Simulation summary

formula & symmetry & system & theory & remark & highest-frequency Γ mode without LO–TO splitting [1/cm] & measured \\
\hline
rhombohedral TiWC & R3m & - & PET-MAD-S 1.6 (machine-learned potential) & without LO-TO splitting & 674 & - \\
anti-CdCl2-type cesium monoxide & R-3m & (0001) plane strained biaxially by -2.25% & revPBE+D3(BJ) & without LO-TO splitting & 305 & - \\
rhombohedral TiAl2BaO6 & R32 & - & DFT (r2SCAN) & without LO-TO splitting & 804 & - \\
chalcopyrite CuGaSe2 & I-42d & at 1 GPa & PET-OMat-S (machine-learned potential) & without LO-TO splitting & 235 & CuGaSe2 (I-42d) at ambient pressure: highest zone-centre phonon = 257 cm⁻¹ (polarised infrared reflectivity) \\